Compound	Space group	System	Method	Remark	Result	measured
TiCu	R-3m	-	PBE	-	N(E) within ~0.2 eV of EF 1.083 states/eV per atom; average electron speed at the Fermi level 3.451 10⁵ m/s	-
ordered Sc0.6Al0.4N	Immm	+1% equibiaxial strain in (001), other strain components zero	PBEsol	-	theoretical minimum direct band gap 1.008 eV	-
rutile hafnium dioxide	-	-	PBEsol	-	C33 477.2 GPa; C44 102.0 GPa; Poisson's ratio from the Hill-averaged bulk and shear moduli 0.304	HfO2 (phase not stated): Poisson's ratio = 0.25 (bulk value)
β-LiAsSe2	-	-	r²SCAN+D3(BJ)	-	theoretical minimum direct band gap 0.973 eV	band gap = 1.06 eV (powder)
nickel orthotellurate	R3	biaxially strained by -2% in the (0001) plane	r2SCAN	-	lattice strain perpendicular to the (0001) planes 1.857 %	-
HfWO5	I4mm	-	PBE	doubtful	hole effective mass (harmonic mean over directions) 1.635 m₀	-
ordered ZnSe0.25Te0.75	Pm	-	PBEsol	doubtful	low-frequency dielectric constant 11.0	-
ordered Zr0.125Ti0.875N	P2/m	uniaxially strained by +1.2% along [001]	GFN1-xTB (tight binding)	-	cell volume per atom 9.3 Å³ per atom	-
NbSSe	P-6m2	-	r²SCAN+rVV10	-	N(E) within ~0.2 eV of EF 0.867 states/eV per atom	-
ZnGe2SiO5	P3m1	-	PBE	-	theoretical band gap 0.00 eV	-
ZnSiCl6	P3	-	r2SCAN	doubtful	hole effective mass (harmonic mean over directions) 1.244 m₀	-
Nb7MoN8	Pmm2	+1.6% equibiaxial strain in (010), other strain components zero	PET-OMat-S (machine-learned potential)	-	strain energy per atom 12.69 meV atom⁻¹; mean in-plane stress σ∥ (positive = tensile) 11.42 GPa	-
In2Ga4AlSb7	Imm2	-	PET-OMat-S+D3(BJ) (machine-learned potential)	without LO-TO splitting	highest optical phonon frequency at Γ 325 cm^-1	-
Ba2ZrTiO6	P4/mmm	-	RPBE	doubtful: it includes the strain energy of another functional's geometry	formation energy -2.92 eV atom⁻¹	-
LuBiAl2O6	R3	biaxially strained by +1.2% in the (0001) plane	PBE	-	average electron effective mass 0.46 m₀	-
YLiS2O8	Amm2	-	LDA	-	length of lattice vector a 6.554 Å; unit-cell parameter b 6.709 Å; lattice constant c 6.107 Å; volumetric mass density 3.561 g cm⁻³; average distance from each atom to its closest neighbor 1.590 Å; minimum first-shell distance around O 1.450 Å	-